Simulation summary

## Cs2SrCeSe4 in P2/m
HSE06 results
calculated VBM–CBM gap: 1.6 eV

## KBiZnTe3 in P21/m
r²SCAN+rVV10 results
volume: 35 A^3/atom

## Rh5PdPt6 in Immm
r2SCAN results
absolute local spin moment on Pd including SOC: 0.14 Bohr magnetons
absolute local spin moment on Pt including SOC: 0.18 Bohr magnetons
total spin magnetic moment with spin-orbit coupling: 3.09 μB per formula unit

## C4H12N2O10Se2V2 in P21/c
r²SCAN+rVV10 results
volume: 9 A^3/atom
measured: volume = 9.34 Å³/atom (100 K, diffraction)

## CsLiAm2O4 in Cmcm
r2SCAN results
absolute local spin moment on Am including SOC: 5.18 Bohr magnetons
total spin magnetic moment with spin-orbit coupling: 11.67 μB per formula unit

## NbVGaC in P63mc
r2SCAN results
distance between the nearest vanadium and carbon atoms: 2.03 Å
distance between the nearest niobium and carbon atoms: 2.18 Å
distance between the nearest vanadium and gallium atoms: 2.70 Å

## K2Dy2PaS6 in C2/m
r²SCAN+rVV10 results
electron DOS effective mass: 1.6 m₀
effective density of states in the conduction band at 300 K: 5.3e+19 cm⁻³
energy offset of the next same-spin conduction band: 0.06 eV
energy separation to the opposite-spin conduction band minimum: 0.11 eV
valence-band hole effective mass: 44 m₀
density-of-states mass m_d* for holes: 11 m₀

## CrNb4S8 in P63/mmc
r2SCAN results
d ln M/d ln V: 1.34
bulk modulus: 79.8 GPa